DFT results

We ran DFT-r2SCAN on triclinic PbBiVO5 (P-1) (-1.5% strain along the [001] axis, no transverse cell relaxation) and found that its calculated minimum direct band gap is 3.128 eV.

When rhombohedral Sc2Ga2AlN5 (R3m) (same cell size and shape as In2Ga2AlN5) is calculated with DFT-PBEsol, the calculated minimum direct band gap is 2.241 eV.

We ran DFT (LDA) on scheelite-type ScVO4 (+1.5% (001) biaxial strain) and found that its calculated minimum direct band gap is 2.333 eV. Experimentally, unstrained ScVO4 (I41/amd) has an optical gap of 3.49 eV (77 K, lowest band of the luminescence excitation spectrum).

When monoclinic SrSnTe2 (Cm) is calculated with Hartree-Fock, the calculated minimum direct band gap is 5.221 eV.

We ran N12-SX on tetragonal KLiCdTe2 (I-4m2) and found that its calculated minimum direct band gap is 2.256 eV.

We ran TASK on CuZnAlSe3 (Cm) and found that its calculated minimum direct band gap is 1.864 eV.

When cubic MgZnK2F6 (Fm-3m) is calculated with vdW-DF3-opt1, the calculated minimum direct band gap is 5.631 eV.

We ran DD-RSH-CAM on monoclinic NaLuAs2O7 (C2) (same cell size and shape as NaScAs2O7) and found that its calculated minimum direct band gap is 8.405 eV.

When Ge2N2O (Cmc21) (+0.8% biaxial strain in the (001) plane) is calculated with DFT-HSE06, the calculated minimum direct band gap is 4.475 eV.

We ran DFT-HSE06 on rhombohedral BaPbTe2 (R-3m) and found that its calculated minimum direct band gap is 2.233 eV.

We ran DFT-HSE06 on In2Ga4P3As3 (P3m1) and found that its calculated minimum direct band gap is 0.935 eV and its orientationally averaged effective hole mass (harmonic average) is 0.216 m_e.

When Mg2ZnCdPt2O8 (Imm2) is calculated with WC, the calculated minimum direct band gap is 0.896 eV.

We ran DFT-r2SCAN on orthorhombic InGaPAs (Pmm2) (same cell size and shape as InAlPAs) and found that its calculated minimum direct band gap is 0.730 eV.

We ran DFT-HSE06 on monoclinic Mg2CdS3 (Cc) and found that its calculated minimum direct band gap is 3.589 eV.

We ran ωB97X on trigonal GeSi3 (P3m1) (-1.2% (0001) biaxial strain) and found that its calculated minimum direct band gap is 5.953 eV.

We ran DFT-HSE06 on KBaAs (F-43m) and found that its calculated minimum direct band gap is 1.981 eV.